With PBEsol, we obtain for neutral Mn$_{Co}$ in MnCo$_2$Al$_3$ [P4/mmm] (periodic cell with 24 atoms) an average outward relaxation of the first-neighbor shell around the defect of -0.001 Å and a greatest distance moved by any host atom of 0.021 Å.

Calculations on Ge$_{P}$ in Ga$_4$PAs$_2$Sb [Amm2] (site fraction 1/4) with r2SCAN yield a cell length a of 4.061 Å, a b lattice parameter of 8.082 Å, a lattice constant c of 11.57 Å, an average bond length at the dopant site (4 nearest neighbors) of 2.471 Å and a volume change per atom of 0.620 %.

Calculations on KRbNbBr$_2$I$_4$ [C2] with vdW-DF3-opt2 (remark: doubtful: it includes the strain energy of another functional's geometry) yield a formation enthalpy of -1.34 eV atom⁻¹.

Calculations on Ba$_2$Na$_2$SeSF$_2$ [Imma] with PBEsol yield an average electron effective mass of 0.34 m_0.

Calculations on Si$_{As}$ (site 1 of 2) in Al$_5$As$_2$Sb$_3$ [Cm] (site fraction 1/6) with r2SCAN yield a cell length a of 14.03 Å, a b lattice parameter of 4.207 Å, a lattice constant c of 10.36 Å, an average bond length at the dopant site (4 nearest neighbors) of 2.452 Å and a volume change per atom of 0.041 %.

Calculations on Si$_{Al}$ in B2 cobalt aluminide (site fraction 1/16) with rev-vdW-DF2 yield an electronic density of states near the Fermi level (within about 0.4 eV) of 0.562 states/eV per atom.

Calculations on ScZrGa$_4$ [Imm2] with N12 yield an electronic density of states near the Fermi level (within about 0.4 eV) of 0.429 states/eV per atom.

Calculations on a (311)-oriented surface of TaW [Fd$\bar{3}$m] (film 7.7 angstroms in thickness) with GAM (remark: doubtful: it includes the strain energy of another functional's geometry) yield a surface energy γ of 4.21 J m⁻².

Calculations on FeRhPdZn [F-43m] with PBEsol+DMFT yield a long-time d-shell moment in the paramagnet (maximum over sites) of 2.904 Bohr magnetons and a largest instantaneous d-electron local moment of 3.025 Bohr magnetons.

With HSE06+D3, we obtain for a two-dimensional structure of Mg$_2$Al$_2$Se$_5$ [P$\bar{3}$m1] (1-layer) a calculated energy band gap of 2.33 eV.

With PBEsol, we obtain for scheelite-type LuVO4 [I41/a] a hole effective mass m$_h$* harmonically averaged over directions of 1.998 m_0.

With TASK, we obtain for Y$_{Mg}$ in chalcopyrite magnesium silicon arsenide (site fraction 1/16) (remark: doubtful: the moment doesn't fit the electron count, so bands are partly filled on this k-mesh) a total magnetization of the cell of 0.750 Bohr magnetons and a largest on-site spin moment of 0.209 Bohr magnetons.

With r2SCAN+rVV10, we obtain for neutral H$_{i}$ in MnRu$_2$As [P4/mmm] (32-atom cell, chemical potentials of the pure elements) (remark: doubtful: it includes the strain energy of another functional's geometry) a formation enthalpy of 0.57 eV.

Calculations on a (110)-oriented surface of chalcopyrite InGaAs$_2$ (film 12.5 angstroms in thickness) with PBEsol+D3(BJ) yield a VBM depth below vacuum of 4.91 eV.

With r2SCAN, we obtain for Pb$_7$S$_5$Se$_2$ [P$\bar{1}$] an atomic volume of 27.4 Å3/atom.

With PBEsol, we obtain for a (110)-oriented surface of NbPd$_2$ [I4/mmm] (film 4.7 angstroms in thickness) a vacuum work function of 4.68 eV.

With LDA, we obtain for a (110)-oriented surface of Ti$_3$Cu$_2$Ga [P4/mmm] (film 7.9 angstroms in thickness) an electronic density of states near the Fermi level (within about 0.2 eV) of 1.324 states/eV per atom.

With WC, we obtain for the (100) surface of Hg5S3Se2 [C2] (4.7 Å film) a calculated energy band gap of 2.09 eV.

Calculations on a (100)-oriented surface of LaAuAgGe$_2$ [I$\bar{4}$m2] (film 6.5 angstroms in thickness) with r2SCAN yield a vacuum work function of 3.94 eV.

Calculations on a (100)-oriented surface of TaNbMo$_2$ [Cmm2] (film 9.5 angstroms in thickness) with r2SCAN+SOC yield a vacuum work function of 3.71 eV.

With r2SCAN, we obtain for Ca$_6$Ge$_2$O [P2$_1$/c] a cell length a of 6.783 Å, a b lattice parameter of 6.907 Å and a lattice constant c of 11.77 Å.

With PBEsol, we obtain for neutral Si$_{P}$ in Hf$_6$Si$_2$P [P31m] (periodic cell with 54 atoms) an electronic density of states near the Fermi level (within about 0.4 eV) of 0.380 states/eV per atom.

With vdW-DF2, we obtain for Sr2AuN(11-20) [#166] (d_slab = 3.8 Å) a conduction band minimum below the vacuum level of 2.60 eV.

With HSE06, we obtain for Pr2Ni2ON3 [Fmmm] a net magnetic moment μ of 0.38 Bohr magnetons per atom.

Calculations on TaNiGa [P$\bar{6}$m2] with optPBE-vdW (remark: doubtful: it includes the strain energy of another functional's geometry) yield a formation enthalpy of -0.26 eV atom⁻¹.

Calculations on a (101)-oriented surface of PtAl$_4$Ge [P4/mmm] (film 13.8 angstroms in thickness) with r2SCAN yield a surface energy γ of 0.96 J m⁻².

With PBEsol, we obtain for the (010) surface of Rb2PdO2 [Cmc21] (5.6 Å film) a VBM depth below vacuum of 1.14 eV.

As measured, UAsS (P4/nmm) has a band gap of 0 eV (a metal, no gap). With LDA, we obtain for UAsS [P4/nmm] a calculated energy band gap of 0.00 eV.

With HSE06, we obtain for neutral In$_{As}$ (site 2 of 2) in InGaPAs [P2] (periodic cell with 24 atoms) a calculated HOMO-LUMO energy gap ΔE$_{HL}$ of 0.000 eV.

With EAM (force field), we obtain for CoCu$_2$Al$_3$ [P3m1] (remark: doubtful: it relaxed to a cell whose proportions differ from the given one's by over 8%) a softest optical mode frequency at q = 0 (negative if unstable) of 51.49 cm^-1.

Calculations on the (010) surface of BaMgF4 [Cmc21] (14.6 Å film) with PBEsol yield a conduction band minimum below the vacuum level of 1.37 eV.

With r2SCAN, we obtain for neutral V$_{Al}$ (7-fold site) in CaFe$_2$Al$_3$ [Cmcm] (periodic cell with 24 atoms) an average outward relaxation of the first-neighbor shell around the defect of -0.012 Å and a greatest distance moved by any host atom of 0.130 Å.